Simulation summary

formula; symmetry; system; method; volume [Å³ per atom]; experimental value
Ag₂CdSe₄; I4₁/a; at 6 GPa; MACE-MPA-0 (machine-learned potential); 22; -
titanium diselenide (TiSe₂); P6₃mc; -; optB88-vdW; 23; TiSe2 (P-3m1): volume = 21.60 Å³/atom (diffraction)
Al₄B₂Hf₃; R32; -; optB88-vdW; 15; -
LaLuO₆Y₂; P3m1; -; LDA; 13; -
WGa2; Cmcm; -; r2SCAN; 15; -
Cu₃Pd; R3̄m; -; PET-OMat-S (machine-learned potential); 13; Cu3Pd (P4/mmm): volume = 12.50 Å³/atom (diffraction)
B₆NbSc₂; P6/mmm; -; PET-OMAD-S (machine-learned potential); 9; -
LiAlSe2; P-4m2; -; rev-vdW-DF2; 23; -
CaGaMgSr; F4̄3m; -; r2SCAN; 29; -
As₄Zr₃; I4̄3d; -; PET-OMat-S (machine-learned potential); 20; -
BaMo₂O₈Sr; Pm; -; r2SCAN+SOC; 16; -
Ba₃CdSrZn; Amm2; -; PET-MAD-S 1.6 (machine-learned potential); 43; -